DFT results

CdZn3TeSe3 in Pm by AM05 -> V/N 25.4 Å³ per atom
TaW2 in Cmmm by PET-OMat-S (machine-learned potential) -> V/N 16.8 Å³ per atom
NaSrTlCl6 in P312 by MACE-MPA-0 (machine-learned potential) -> V/N 31.0 Å³ per atom
Ca3ZnV2O8 in R-3m by PET-OMat-S (machine-learned potential) -> V/N 13.0 Å³ per atom
Y2VAsO8 in I-4m2 by GGA-PBEsol -> V/N 13.1 Å³ per atom
La2RuAlO6 in R-3 by MACE-MPA-0 (machine-learned potential) -> V/N 12.0 Å³ per atom
In4GaP3As2 in Imm2 by PET-OMat-S (machine-learned potential) -> V/N 26.5 Å³ per atom
chalcopyrite CuAlS2 in I-42d, +1% uniaxial strain along [001] by PET-MAD-S 1.6 (machine-learned potential) -> V/N 18.4 Å³ per atom [observed: unstrained CuAlS2 (I-42d): volume = 18.38 Å³/atom (diffraction)]
BeZn3Hg2S5Se in Cm by r²SCAN -> V/N 21.1 Å³ per atom
GaAl2N2Sb in I-4m2 by PET-OMat-S (machine-learned potential) -> V/N 16.2 Å³ per atom
BaMgPt2In in F222 by r²SCAN -> V/N 23.4 Å³ per atom
In5Ga in C2/m by GGA-PBEsol -> V/N 24.3 Å³ per atom
zinc silicofluoride (ZnSiF6) in R-3 by HSE03 -> V/N 11.8 Å³ per atom
Ca2MgS3 in P-3m1 by PET-OMAD-S (machine-learned potential) -> V/N 20.6 Å³ per atom
Cr3Si-type Nb3Rh, biaxially strained by -0.75% in the (001) plane by HSE -> V/N 16.6 Å³ per atom [observed: unstrained Nb3Rh (Pm-3n): volume = 16.73 Å³/atom (diffraction)]
vacancy-ordered double perovskite cesium zirconium iodide by GGA-PBEsol -> V/N 42.7 Å³ per atom
AgCuAl2Te4 in I-4, biaxially strained by +1% in the (100) plane by r²SCAN -> V/N 29.2 Å³ per atom
B2NAs in P-4m2, uniaxial [001] strain of -0.8% by r2SCAN+rVV10 -> V/N 9.5 Å³ per atom
Al2PSb in Pmc21, uniaxial [001] strain of +2.4% by r²SCAN -> V/N 25.0 Å³ per atom
Ti2VCu in P42/mmc by optB88-vdW -> V/N 14.5 Å³ per atom
Pb4HgSe3Te2 in R3m by PET-OMat-S (machine-learned potential) -> V/N 31.0 Å³ per atom
InAlO3 in Cmc21 by rVV10 -> V/N 12.6 Å³ per atom
Sc9Hf2Zr in Immm, uniaxial [010] strain of -2.25% by SevenNet-0 (machine-learned potential) -> V/N 23.6 Å³ per atom
BaMgAuAg in R3m by LAK -> V/N 29.3 Å³ per atom